PET-OMat-S (machine-learned potential) predicts that Au2InGaO4 in Pmma has a Voigt–Reuss–Hill shear modulus of 41.12 GPa, a VRH Young's modulus of 111.3 GPa, a VRH Poisson's ratio of 0.354, an isotropic aggregate VP of 4.359 km/s, a polycrystalline shear wave velocity of 2.073 km/s and an elastic Debye temperature θD of 288.5 K.
r2SCAN+D3(BJ)-ATM gives rhombohedral perovskite potassium niobate (remark: without LO-TO splitting) a maximum zone-center phonon frequency (no LO-TO splitting) of 589 cm⁻¹. Experiment gives KNbO3 (R3m) a highest zone-centre phonon of 600 cm⁻¹ (A1(TO) frequency).
vdW-DF-C09 predicts that MgRuGa in Pmmm (+0.8% biaxial strain in the (100) plane) has a density of states within about 0.2 eV of the Fermi energy of 0.636 states/eV per atom, an avg. Fermi velocity vF of 4.299 10⁵ m/s, a strain energy of 1.300 meV/atom and a mean in-plane stress (negative in compression) of 1.121 GPa.
LDA gives Nb2RuNiSn2 in I-42d, No. 122 a theoretical lowest direct bandgap of 0.497 eV.
r²SCAN gives SrAl4S7 in C2/c (+2% uniaxial strain along [010]) a theoretical lowest direct bandgap of 3.337 eV.
HSEsol+SOC gives ordered CdSe0.6Te0.4 in R3m, No. 160 a theoretical lowest direct bandgap of 0.564 eV. As measured, CdSe0.6Te0.4 (hexagonal, P63mc) has a band gap of 1.55 eV (film, optical absorption).
rVV10 predicts that monoclinic arsenic telluride (under uniaxial strain of -4.5% in the [001] direction) has a minimum optical phonon frequency ω_min at the Γ point (imaginary modes negative) of 43.60 cm⁻¹.
AM05 predicts that MoRuNi2 in I-4m2, No. 119 has a theoretical E_gap of 0.00 eV.
r²SCAN gives Rb2TaSCl5 in I4mm a static dielectric constant of 6.9.
PBEsol gives K5NaO2S in Cm, No. 8 (remark: doubtful) a static dielectric constant of 10.1.
PBEsol predicts that SrGe2S3 in P-3m1, No. 164 has an elastic stiffness constant C13 of 47.63 GPa, an elastic stiffness constant C33 of 107.5 GPa, an elastic stiffness constant C44 of 59.13 GPa, a VRH Poisson's ratio of 0.237, an isotropic aggregate VP of 5.346 km/s and a polycrystalline shear wave velocity of 3.140 km/s.
r²SCAN gives NaAlSi in P-6m2, No. 187 a volume per atom of 23.9 Å³/atom. In experiments on NaAlSi (P4/nmm), the volume is 21.03 Å³/atom (diffraction).
HSE06 predicts that ordered Mo0.5W0.5O3 in Cmm2, No. 35 has a mean separation ⟨d⟩ between molybdenum and its 6 closest neighbors of 1.927 Å.
r²SCAN predicts that LaCuSi in P6_3/mmc, No. 194 has a formation energy per atom of -0.67 eV per atom.
r²SCAN gives WC2 in R-3m, No. 166 (at the lattice parameters of WB2) (remark: without LO-TO splitting) a maximum zone-center phonon frequency (no LO-TO splitting) of 782 cm⁻¹.
HSE06 predicts that LiAgAl2Te2Se2 in C2, No. 5 has a formation energy per atom of -0.81 eV per atom.
TM predicts that RuPdSi2 in Pmc2_1, No. 26 has a formation energy per atom of -0.69 eV per atom.
LDA gives SnTiO3 in P21/m (remark: doubtful) a me* of 3.46 m0.
PBEsol predicts that In2AlGaAs2Sb2 in Pm (-3% biaxial strain in the (001) plane) (remark: without LO-TO splitting) has a maximum zone-center phonon frequency (no LO-TO splitting) of 335 cm⁻¹.
Stillinger-Weber (force field) predicts that ordered Cd0.6Hg0.4Se in R3m, No. 160 (-1% (10-10) biaxial strain) has a strain energy of 1.718 meV/atom and a mean in-plane stress (negative in compression) of -0.994 GPa.
rev-vdW-DF2 gives Pb2PtS6 in C2/m a minimum optical phonon frequency ω_min at the Γ point (imaginary modes negative) of 48.54 cm⁻¹.
r²SCAN gives Ca2LaO3 in P-3m1 a density of states within about 0.2 eV of the Fermi energy of 0.214 states/eV per atom, a Voigt–Reuss–Hill shear modulus of 74.03 GPa, a VRH Young's modulus of 184.0 GPa, an elastic stiffness constant C11 of 208.7 GPa, an elastic stiffness constant C12 of 62.92 GPa and an elastic stiffness constant C13 of 77.97 GPa.
r²SCAN gives In4B2As3Sb3 in P3m1 a minimum optical phonon frequency ω_min at the Γ point (imaginary modes negative) of 23.31 cm⁻¹.
LDA predicts that KInO2 in P6_3/mmc, No. 194 (+2% biaxial strain parallel to (11-20), zero out-of-plane strain) (remark: without LO-TO splitting) has a maximum zone-center phonon frequency (no LO-TO splitting) of 500 cm⁻¹.